Calculated properties

| Compound | Symmetry | Case | Functional | Result | experiment |
|---|---|---|---|---|---|
| Cd3Zn3S5Se | P3m1 | +3% uniaxial strain along [11-20] | PBEsol | lattice constant a 3.967 Å; lattice constant c 19.55 Å; density 4.714 g/cm³; mean distance to the nearest neighbour 2.382 Å; shortest distance from Zn to its first shell of neighbours 2.308 Å; longest distance from Zn to its first shell of neighbours 2.459 Å | - |
| HfZrN | Cmmm | -1% uniaxial strain along [010] | r2SCAN | lattice constant a 7.545 Å; lattice constant b 7.590 Å; lattice constant c 3.283 Å; density 10.03 g/cm³; mean distance to the nearest neighbour 2.239 Å; shortest distance from N to its first shell of neighbours 2.231 Å | - |
| GaVS2Se2 | P-4m2 | - | PBE+D3(BJ) | lattice constant a 3.527 Å; lattice constant c 11.39 Å; density 4.017 g/cm³; mean distance to the nearest neighbour 2.306 Å; shortest distance from Ga to its first shell of neighbours 2.403 Å; longest distance from Ga to its first shell of neighbours 2.403 Å | - |
| HfTa3O8 | Pmmm | -3% uniaxial strain along [010] | PBEsol | lattice constant a 3.042 Å; lattice constant b 6.688 Å; lattice constant c 6.919 Å; density 10.02 g/cm³; mean distance to the nearest neighbour 2.007 Å; shortest distance from O to its first shell of neighbours 1.971 Å | - |
| Sc2InAl3N6 | Cm | -3% biaxial strain in the (001) plane | r2SCAN | lattice constant a 9.800 Å; lattice constant b 2.955 Å; lattice constant c 9.106 Å; density 5.152 g/cm³; mean distance to the nearest neighbour 2.035 Å; shortest distance from N to its first shell of neighbours 1.983 Å | - |
| Ni2Ag3Sn2 | Pnma | - | PBE | lattice constant a 8.225 Å; lattice constant b 4.501 Å; lattice constant c 13.19 Å | - |
| TiRu3Al6 | Amm2 | at 5 GPa | r2SCAN | lattice constant a 4.318 Å; lattice constant b 4.315 Å; lattice constant c 14.70 Å; density 6.219 g/cm³; mean distance to the nearest neighbour 2.548 Å; shortest distance from Al to its first shell of neighbours 2.492 Å | - |
| Cu2InGaSe4 | I-4 | - | PBEsol | lattice constant a 5.675 Å; lattice constant c 11.38 Å; density 5.688 g/cm³; mean distance to the nearest neighbour 2.426 Å; shortest distance from Ga to its first shell of neighbours 2.454 Å; longest distance from Ga to its first shell of neighbours 2.454 Å | - |
| InGa3As3Sb | Cm | +3% uniaxial strain along [001] | r2SCAN | lattice constant a 13.74 Å; lattice constant b 4.138 Å; lattice constant c 7.450 Å; density 5.331 g/cm³; mean distance to the nearest neighbour 2.514 Å; shortest distance from As to its first shell of neighbours 2.443 Å | - |
| tetragonal Sr2MgWO6 | - | -0.8% uniaxial strain along [001] | PBEsol | lattice constant a 5.569 Å; lattice constant c 7.906 Å; density 6.492 g/cm³; mean distance to the nearest neighbour 2.066 Å; shortest distance from O to its first shell of neighbours 1.920 Å; longest distance from O to its first shell of neighbours 2.060 Å | unstrained Sr2MgWO6 (I4/m): a = 5.588, c = 7.945 Å (295 K, powder diffraction) |
| Mg3PAs | Pmm2 | +3% biaxial strain in the (001) plane | PBEsol | lattice constant a 4.358 Å; lattice constant b 4.464 Å; lattice constant c 6.097 Å; density 2.503 g/cm³; mean distance to the nearest neighbour 2.643 Å; shortest distance from P to its first shell of neighbours 2.617 Å | - |
| Hf2ZrTiO8 | P2 | -0.8% uniaxial strain along [001] | PBE | lattice constant a 5.595 Å; lattice constant b 5.613 Å; lattice constant c 5.874 Å; density 6.344 g/cm³; mean distance to the nearest neighbour 2.019 Å; shortest distance from O to its first shell of neighbours 1.974 Å | - |